{"compound": "C14F8S2", "space_group": "P21/c", "method": "HSE06+D3", "computed smallest direct gap [eV]": 3.666}
{"compound": "ZnN₃", "space_group": "P2₁/c, #14", "method": "revM06", "computed smallest direct gap [eV]": 3.941}
{"compound": "C₆H₆N₂O₄Se", "space_group": "Cc, #9", "method": "rVV10", "computed smallest direct gap [eV]": 2.519}
{"compound": "K₃AsP₂", "space_group": "C2/c, #15", "system": "uniaxially strained by +0.8% along [100]", "method": "DD-r2SCANH", "computed smallest direct gap [eV]": 1.550}
{"compound": "LuHBrI", "space_group": "P3m1, #156", "method": "HSE06+D3(BJ)", "computed smallest direct gap [eV]": 4.241}
{"compound": "HgHfN₂", "space_group": "P3m1, #156", "method": "HSE06 hybrid DFT", "computed smallest direct gap [eV]": 1.367}
{"compound": "LaAuTe2", "space_group": "Pc", "method": "DFT (PBEsol)", "computed smallest direct gap [eV]": 1.328}
{"compound": "PbCdSe₂", "space_group": "P3m1, #156", "system": "P = 8 GPa", "method": "CAM-B3LYP", "computed smallest direct gap [eV]": 3.601}
{"compound": "C4H9NS3", "space_group": "P212121", "method": "HSE06+D3", "computed smallest direct gap [eV]": 2.644, "hole mass (harmonic mean over directions) [m_e]": 1.581}
{"compound": "ordered Na₀.₅Li₀.₅VSe₁.₅S₀.₅", "space_group": "C2/m, #12", "system": "+3% isotropic strain within the (001) plane", "method": "vdW-DF2", "computed smallest direct gap [eV]": 0.578}
{"compound": "C₉H₈BrNS", "space_group": "P1̄, #2", "method": "r2SCANh", "computed smallest direct gap [eV]": 2.959}
{"compound": "Mg3BN3", "space_group": "P4/mmm", "method": "HSE06 hybrid DFT", "computed smallest direct gap [eV]": 1.564}
{"compound": "RbLiPbF6", "space_group": "P312", "method": "GW (G0W0@PBEsol)", "computed smallest direct gap [eV]": 7.306}
{"compound": "Pb3SeTe2", "space_group": "P-3m1", "method": "DFT (PBEsol)", "computed smallest direct gap [eV]": 0.499}
{"compound": "ordered YGa₀.₅Al₀.₅N₂", "space_group": "C2/m, #12", "system": "uniaxially strained by +1% along [010]", "method": "HSE06 hybrid DFT", "computed smallest direct gap [eV]": 2.779, "energy relative to the unstrained cell [meV/atom]": 0.437, "uniaxial stress, positive in tension [GPa]": 1.234}
{"compound": "zircon-type LuPO4", "space_group": "I41/amd", "experiment": "optical gap 8.6 eV (host exciton creation energy)", "method": "r2SCAN meta-GGA", "computed smallest direct gap [eV]": 6.854}
{"compound": "lead zinc tungstate (Pb₂ZnWO₆)", "space_group": "I4/m, #87", "system": "P = 6 GPa", "method": "HSE06 hybrid DFT", "computed smallest direct gap [eV]": 3.617}
{"compound": "CaTiIrAl", "space_group": "F4̄3m, #216", "method": "r2SCAN meta-GGA", "computed smallest direct gap [eV]": 1.246}
{"compound": "YAlGeO5", "space_group": "Pbam", "system": "+2.25% shear strain between [100] and [001]", "method": "HSE06 hybrid DFT", "computed smallest direct gap [eV]": 5.910}
{"compound": "brannerite-type zinc metavanadate", "system": "-3% isotropic strain within the (010) plane", "experiment": "unstrained ZnV2O6 (C2/m): smallest direct gap 2.6 eV (powder, diffuse reflectance)", "method": "r2SCAN0", "computed smallest direct gap [eV]": 4.554}
{"compound": "CaZnCdSeO₆", "space_group": "R3, #146", "system": "using the CaZnCdTeO₆ cell parameters", "method": "B3PW91", "remark": "doubtful: a control may not isolate what it is meant to, or may not be quite as described", "computed smallest direct gap [eV]": 3.200}
{"compound": "Cs₂HgSe₂", "space_group": "C2/m, #12", "system": "using the Cs₂HgPo₂ cell parameters", "experiment": "unstrained Cs2HgSe2 (Pbam): band gap 2.9 eV (powder, diffuse reflectance)", "method": "HSE06 hybrid DFT", "remark": "doubtful: a control may not isolate what it is meant to, or may not be quite as described", "computed smallest direct gap [eV]": 2.760}
{"compound": "ZnSe", "space_group": "R-3m", "experiment": "ZnSe (F-43m): band gap 2.6 eV (300 K)", "method": "HSE06+D3(BJ)", "computed smallest direct gap [eV]": 2.914}
{"compound": "ordered Ca₂Sn₀.₇₅Ge₀.₂₅P₂", "space_group": "P1, #1", "method": "AK13", "computed smallest direct gap [eV]": 1.689}